{"compound": "monoclinic TaW7", "space_group": "C2/m, #12", "system": "ε_biax = -2.25% in the (001) plane", "method": "DFT (PBEsol)", "atomic volume [Å³/atom]": 16}
{"compound": "CuSnO2", "space_group": "P4mm", "system": "+1% biaxial strain in the (001) plane, other dimensions held", "method": "rev-vdW-DF2", "mean nearest-neighbor separation [angstrom]": 2.039, "min. Cu–1NN distance [angstrom]": 1.962, "largest Cu–ligand distance in the first coordination shell [angstrom]": 1.962}
{"compound": "Sc3InN4", "space_group": "Pm-3m", "method": "DFT (r2SCAN)", "atomic volume [Å³/atom]": 12}
{"compound": "hexagonal EuAu5", "space_group": "P6/mmm, #191", "expt.": "volume 20.53 Å³/atom (diffraction)", "method": "DFT (PBEsol)", "atomic volume [Å³/atom]": 20}
{"compound": "B2 VRu", "method": "DFT (PBEsol)", "remark": "without LO-TO splitting", "highest-frequency Γ mode without LO–TO splitting [1/cm]": 90}
{"compound": "trigonal ordered GaSb0.5As0.5", "space_group": "P3m1, #156", "system": "(0001) biaxial strain, ε_∥ = +3%, ε_⊥ = 0", "method": "PET-MAD-S 1.6 (machine-learned potential)", "energy difference ΔE with respect to the unstrained lattice [meV atom⁻¹]": 18.79, "average in-plane stress (σ_xx + σ_yy)/2 (tensile > 0) [GPa]": 3.664}
{"compound": "tetragonal bismuth oxyselenide (Bi2O2Se)", "space_group": "I4/mmm, #139", "system": "ε_[001] = -4.5%, uniaxial", "method": "GW (G0W0 from PBE)", "theoretical lowest direct bandgap [eV]": 1.895}
{"compound": "monoclinic CuScW2O8", "space_group": "P2, #3", "method": "SevenNet-0 (machine-learned potential)", "atomic volume [Å³/atom]": 12}
{"compound": "CsH2PO4", "space_group": "P21/m", "system": "+0.75% biaxial strain in the (001) plane", "method": "revPBE+D3(BJ)", "theoretical bandgap [eV]": 5.4}
{"compound": "GeAsSe", "system": "2D slab, +3% in-plane biaxial strain", "method": "DFT (LDA)", "VBM depth below vacuum [eV]": 5.9}
{"compound": "rhombohedral ZnMnSeTe", "space_group": "R-3m, #166", "system": "in the CdMnSeTe lattice", "method": "DFT (PBE)", "remark": "doubtful: it relaxed to a cell whose proportions differ from the given one's by over 8%", "mean density of states in a window of roughly ±0.2 eV centred on E_F [states/eV per atom]": 0.346, "spin polarization P close to the Fermi level [%]": 32.96, "maximum local spin moment [Bohr magnetons]": 4.854}
{"compound": "tetragonal Ba2TiSnO6", "space_group": "P4/mmm, #123", "system": "at 3 GPa", "method": "DFT (r2SCAN)", "remark": "doubtful", "direction-averaged hole mass m_h (harmonic mean) [m₀]": 1.446}
{"compound": "tetragonal hafnium silicate (HfSiO4)", "space_group": "P-4m2, #115", "expt.": "HfSiO4 (I41/amd): volume 10.73 Å³/atom (diffraction)", "method": "AM05", "atomic volume [Å³/atom]": 10}
{"compound": "GeSiN2O", "space_group": "Cm", "method": "HSE06@PBE", "theoretical bandgap [eV]": 5.1}
{"compound": "tetragonal KSn2Cl5", "space_group": "I4/mcm, #140", "system": "at 4 GPa", "method": "hybrid DFT (HSE06)", "theoretical bandgap [eV]": 3.6}
{"compound": "cubic Nb6SiAs", "space_group": "Pm-3, #200", "method": "MACE-MPA-0 (machine-learned potential)", "lowest zone-center optical phonon frequency (negative if imaginary) [1/cm]": 119.7}
{"compound": "RuRh", "space_group": "C2", "system": "at 4 GPa", "method": "DFT (r2SCAN)", "mean density of states in a window of roughly ±0.2 eV centred on E_F [states/eV per atom]": 0.905}
{"compound": "rhombohedral ordered In0.5Al0.5As0.5Sb0.5", "space_group": "R3m, #160", "system": "ε_[0001] = -1.5%, uniaxial", "method": "DFT (PBE)", "mean lateral strain ε_lat [%]": 0.326}
{"compound": "rhombohedral RuNi", "space_group": "R-3m, #166", "system": "ε_biax = +0.8% in the (0001) plane", "method": "DFT (LDA)", "atomic volume [Å³/atom]": 12}
{"compound": "ZnGe2Sn3O6", "space_group": "P4mm", "method": "HSE06@PBE", "theoretical bandgap [eV]": 2.1}
{"compound": "CaMg4Mn", "space_group": "P-6m2", "method": "LAK", "mean density of states in a window of roughly ±0.4 eV centred on E_F [states/eV per atom]": 0.558, "spin polarization P close to the Fermi level [%]": -12.77, "maximum local spin moment [Bohr magnetons]": 4.400}
{"compound": "rhombohedral NaCu3O2", "space_group": "R-3m, #166", "system": "at 5 GPa", "method": "vdW-DF", "atomic volume [Å³/atom]": 15}
{"compound": "GaAl2P3", "space_group": "I-4m2", "system": "-1% biaxial strain in the (100) plane", "method": "DFT (PBEsol)", "remark": "without LO-TO splitting", "highest-frequency Γ mode without LO–TO splitting [1/cm]": 453}
{"compound": "Fe4Co3Ni", "space_group": "P4/mmm", "method": "LAK", "net spin moment [μB/atom]": 2.3}
{"compound": "orthorhombic SrV2Nb2O9", "space_group": "Aea2, #41", "method": "PBE+U", "net spin moment [μB/atom]": 0.0}
{"compound": "rhombohedral AgNS3", "space_group": "R3c, #161", "method": "DFT (PBE)", "remark": "doubtful", "mean density of states in a window of roughly ±0.2 eV centred on E_F [states/eV per atom]": 0.391}
{"compound": "zirconium nitride bromide (ZrNBr)", "system": "2D slab, -1% in-plane biaxial strain", "method": "DFT (LDA)", "mean nearest-neighbor separation [angstrom]": 2.312, "vertical height h between the lowest and highest atoms [angstrom]": 5.931, "min. Br–1NN distance [angstrom]": 2.720, "largest Br–ligand distance in the first coordination shell [angstrom]": 2.720}
{"compound": "face-centered cubic gold", "expt.": "volume 16.88 Å³/atom (293 K, diffraction)", "method": "DFT (r2SCAN)", "atomic volume [Å³/atom]": 18}
{"compound": "rhombohedral AlBN2", "space_group": "R3m, #160", "system": "ε_biax = +2% in the (0001) plane", "method": "TPSS", "remark": "doubtful", "direction-averaged hole mass m_h (harmonic mean) [m₀]": 0.619}
{"compound": "orthorhombic Al3PAs2", "space_group": "Imm2, #44", "method": "DFT (PBE)", "lowest zone-center optical phonon frequency (negative if imaginary) [1/cm]": 95.96}
{"compound": "Ti2VMoN4", "space_group": "Cm", "system": "+3.6% biaxial strain in the (010) plane, other dimensions held", "method": "DFT (PBE)", "mean density of states in a window of roughly ±0.2 eV centred on E_F [states/eV per atom]": 0.470, "energy difference ΔE with respect to the unstrained lattice [meV atom⁻¹]": 41.41, "average in-plane stress (σ_xx + σ_yy)/2 (tensile > 0) [GPa]": 17.38}
{"compound": "Cd2SSe", "space_group": "P3m1", "system": "-3.6% biaxial strain in the (0001) plane", "method": "PBE+D3(BJ)", "atomic volume [Å³/atom]": 26}